First-principles data

compound & space group & case & method & remark & result & observed \\
\hline
CuAl$_2$CGe & No. 156 & - & PET-OMAD-S (machine-learned potential) & without LO-TO splitting & highest phonon wavenumber at q = 0 (without LO–TO splitting) 660 cm⁻¹ & - \\
NiCuAl$_2$ & No. 123 & - & PW91 & - & lowest q = 0 optical phonon frequency ν$_{opt}$ (minus sign if imaginary) 134.1 cm⁻¹ & - \\
ordered Ta$_{0.5}$Nb$_{0.5}$N & No. 187 & +1% uniaxial strain along [0001] & WC & - & density of electronic states g(E) within roughly 0.2 eV on either side of the Fermi level 0.062 states/eV per atom & - \\
ZrTi3Si3Ge & Pm & +1.6% biaxial strain in the (001) plane & r2SCAN+rVV10 & - & density of electronic states g(E) within roughly 0.2 eV on either side of the Fermi level 0.266 states/eV per atom & - \\
RuCo$_3$Si$_8$ & No. 166 & at 6 GPa & PBEsol & - & average volume per atom 12.7 Å^3/atom & - \\
tetragonal WO$_3$ & No. 130 & - & PET-MAD-S 1.6 (machine-learned potential) & - & average volume per atom 13.6 Å^3/atom & volume 13.74 Å³/atom (diffraction) \\
orthorhombic tridymite (SiO$_2$) & No. 20 & - & PBE & - & CBM effective mass 0.56 m_0 & SiO2 (amorphous): electron mass 0.5 m_e (film, tunnelling effective mass, thermally grown thin oxide, Fowler-Nordheim tunnelling) \\
W3MoGeSi7 & Cm & +1.2% biaxial strain in the (001) plane & PET-MAD-S 1.6 (machine-learned potential) & - & strain energy E$_s$ 5.420 meV per atom; mean in-plane stress (negative in compression) 5.225 GPa & - \\